{"compound": "Sn2SSe3", "space_group": "P21/m", "system": "sheet, 2 layers", "method": "PBE0@PBE", "calculated band gap [eV]": 2.14}
{"compound": "Ga2AsSb", "space_group": "P3m1", "system": "(11-20) surface, 6.3 Å film", "method": "r2SCAN+D3(BJ)-ATM", "ionization energy [eV]": 5.24}
{"compound": "Li₂O", "space_group": "Fm-3m", "system": "(111)-oriented surface, slab thickness = 13.4 Å", "method": "HSE06@PBE", "calculated smallest direct gap [eV]": 4.322}
{"compound": "Mn₂TiCa₂O₈", "space_group": "C2/m", "method": "r²SCAN", "remark": "doubtful: it includes the strain energy of another functional's geometry", "energy of mixing from Ca2Mn3O8 and Ca2Ti3O8 in the C2/m structure [meV/atom]": 21.61}
{"compound": "LaC2", "system": "(110) film, about 14 Å thick", "method": "GGA-PBE", "density of states within about 0.2 eV of the Fermi level [states/eV per atom]": 0.329}
{"compound": "In₂TeSe", "system": "sheet", "method": "LAK", "remark": "doubtful", "ionization energy [eV]": 5.94}
{"compound": "Al₅Ga₂P₂As₅", "space_group": "Cm", "system": "P_{As}× (site 4 of 5), 42-atom supercell", "method": "PBE0@PBE", "calculated widest gap near the Fermi level [eV]": 2.514, "calculated gap between filled and empty levels [eV]": 2.514}
{"compound": "ZnMgO₂", "space_group": "P2", "system": "Ga_{Zn} (site 3 of 4), doped with 12.5% gallium", "method": "GGA-PBEsol", "lattice constant a [Å]": 5.230, "lattice constant b [Å]": 6.021, "lattice constant c [Å]": 5.242, "mean distance from the doped site to its 6 nearest neighbours [Å]": 2.058, "change in volume per atom [%]": 1.658}
{"compound": "Cd4SnSiO8", "space_group": "C2/m", "method": "GGA-PBEsol", "mean distance from Sn to its 6 nearest neighbours [Å]": 2.094, "mean distance from Si to its 6 nearest neighbours [Å]": 1.865}
{"compound": "NiCoSi₄", "space_group": "P4/mmm", "system": "(101)-oriented surface, slab thickness = 6.2 Å", "method": "GGA-PBEsol", "work function [eV]": 5.04}
{"compound": "L10 NiFe", "space_group": "P4/mmm", "method": "GGA-PBEsol", "net magnetic moment [μB/atom]": 1.62, "experimental value": "Fe0.5Ni0.5 (alloy, Fm-3m): saturation moment per atom 1.65 μB (magnetisation)"}
{"compound": "TiCo", "system": "(110) film, with a thickness of about 12 Å", "method": "GGA-PBE", "work function [eV]": 4.12}
{"compound": "beta-MoO₃", "space_group": "P2₁/c", "method": "PBE+rVV10L+U", "volume [Å³/atom]": 13.3, "experimental value": "MoO3 (Pnma): volume 12.68 Å³/atom (diffraction)"}
{"compound": "BiSbSe3", "space_group": "R3m", "system": "sheet, 1 layer", "method": "r²SCAN", "calculated smallest direct gap [eV]": 1.278}
{"compound": "GeSiN₂O", "space_group": "Cm", "system": "Va_{O}×, -1.5% biaxial epitaxial strain on (001) (ordered-phase indexing), 35-atom simulation cell", "method": "GGA-PBE", "mean outward shift of the defect site's first shell of neighbours [Å]": -0.259, "largest shift of a host atom [Å]": 0.405}
{"compound": "alpha-SnSe", "space_group": "Pnma", "system": "sheet, 2 layers thick", "method": "rev-vdW-DF2", "electron affinity [eV]": 3.72, "experimental value": "SnSe (orthorhombic (GeS-type, Pnma)): electron affinity 4.03 eV ((100) face, photoemission plus optical absorption)"}
{"compound": "MnCdS₂", "space_group": "Pmn2₁", "system": "(100)-oriented surface, slab thickness = 8.2 Å", "method": "GGA-PBE", "net magnetic moment [μB/atom]": 1.25}
{"compound": "Al₂GaAs₂Sb", "space_group": "P3m1", "system": "Al_{Sb}×, 24-atom supercell, elemental reference states", "method": "PBE+D4", "remark": "doubtful: it includes the strain energy of another functional's geometry", "formation energy [eV]": 1.97}
{"compound": "NiCo₂Mn", "space_group": "Pmm2", "method": "SevenNet-0 (machine-learned potential)", "remark": "without LO-TO splitting", "highest zone-center phonon frequency [cm-1]": 260}
{"compound": "AlGaIn₂Se₆", "space_group": "Cm", "system": "sheet, 2 layers thick", "method": "LDA", "remark": "doubtful", "electron affinity [eV]": 4.60}
{"compound": "BiCuSCl₂", "space_group": "Cmcm", "system": "Zr_{Bi}, doped with 25% zirconium", "method": "r2SCAN+D3(BJ)", "lattice constant a [Å]": 4.033, "lattice constant b [Å]": 12.38, "lattice constant c [Å]": 8.357, "mean distance from the doped site to its 4 nearest neighbours [Å]": 2.679, "change in volume per atom [%]": -2.063}
{"compound": "AlMoB", "space_group": "C2/c", "system": "Mn_{Mo}, 1 out of 10", "method": "r²SCAN", "lattice constant a [Å]": 3.205, "lattice constant b [Å]": 13.94, "lattice constant c [Å]": 3.089, "mean distance from the doped site to its 6 nearest neighbours [Å]": 2.319, "change in volume per atom [%]": -0.581}
{"compound": "L10 PdNi", "space_group": "P4/mmm", "method": "RPBE", "density of states within about 0.2 eV of the Fermi level [states/eV per atom]": 1.678, "mean Fermi velocity [10⁵ m/s]": 2.740, "spin polarisation near the Fermi level [%]": -78.31, "shear modulus (Hill average) [GPa]": 64.39, "Young's modulus (Hill average) [GPa]": 170.1, "elastic constant C11 [GPa]": 240.5}
{"compound": "TaNb₄C₂N₃", "space_group": "Pm", "method": "GGA-PBE", "density [g/cm³]": 9.242, "mean distance to the nearest neighbour [Å]": 2.237, "lattice constant a [Å]": 5.184, "lattice constant b [Å]": 2.866, "lattice constant c [Å]": 7.915, "β of the conventional cell [°]": 109.1}
{"compound": "VTaTi₂Ge₄Si₄", "space_group": "C222", "method": "r²SCAN", "volume [Å³/atom]": 14.6}
{"compound": "1T-TiSe₂", "space_group": "P-3m1", "system": "sheet, 3 layers thick", "method": "rev-vdW-DF2", "cleavage energy [J/m2]": 0.40}
{"compound": "ZnCuBaAs₂", "space_group": "I-4m2", "system": "Hf_{Ba}, 1 out of 5", "method": "r²SCAN", "remark": "doubtful: it includes the strain energy of another functional's geometry", "substitution energy [eV]": 1.62}
{"compound": "AlGaAs2", "space_group": "P3m1", "method": "r2SCANh", "calculated band gap [eV]": 1.73}
{"compound": "Si₆C₅Ge", "space_group": "P1", "system": "B_{C} (site 3 of 5), 1 out of 10", "method": "GGA-PBE", "lattice constant a [Å]": 3.165, "lattice constant b [Å]": 5.706, "lattice constant c [Å]": 8.662, "mean distance from the doped site to its 4 nearest neighbours [Å]": 1.982, "change in volume per atom [%]": 1.626}
{"compound": "CuAgZr₄", "space_group": "C2/m", "method": "GGA-PBEsol", "calculated band gap [eV]": 0.00}
{"compound": "Si₉Ge₃N₁₆", "space_group": "P1", "system": "Va_{N}× (site 7 of 16), 28-atom supercell", "method": "revTPSS", "net spin moment of the cell [μB]": 1, "largest spin moment on one atom [μB]": 0.244}
{"compound": "HfCr2", "space_group": "P63/mmc", "system": "(10-10) surface, 13.0 Å film", "method": "MACE-MPA-0 (machine-learned potential)", "surface energy [J/m2]": 2.23}